Simulation summary

We ran PBE+D4+U on CuTlO$_2$ (P4/mmm, No. 123) (under a pressure of 12 GPa, starting symmetry P4mm) (remark: doubtful: it includes the strain energy of another functional's geometry) and found that its enthalpy difference with respect to the P4/mmm structure is -1.13 meV/atom. We ran AM05 on Sc$_4$AlN$_5$ (Immm, No. 71) (+4.5% equibiaxial strain in (001)) (remark: doubtful: the gap is so narrow that the bands may be crossed or inverted) and found that its computed smallest valence-to-conduction band gap at the same k-point is 0.881 eV. When Ga$_2$S$_2$Se (P$\bar{3}$m1, No. 164) is calculated with PBE+D3(BJ), the ρ$_{calc}$ is 4.173 g/cm3, the mean nearest-neighbor separation is 2.318 angstrom, the unit-cell parameter a is 3.680 angstrom, the unit cell dimension c is 9.585 angstrom and the average distance from the Ga site to its 4 nearest neighbors is 2.338 angstrom. Experiment gives Cu (Fm-3m) a volume of 11.81 Å³/atom (diffraction). When Cu is calculated with DFT (PBEsol), the atomic volume is 11.3 Å3/atom.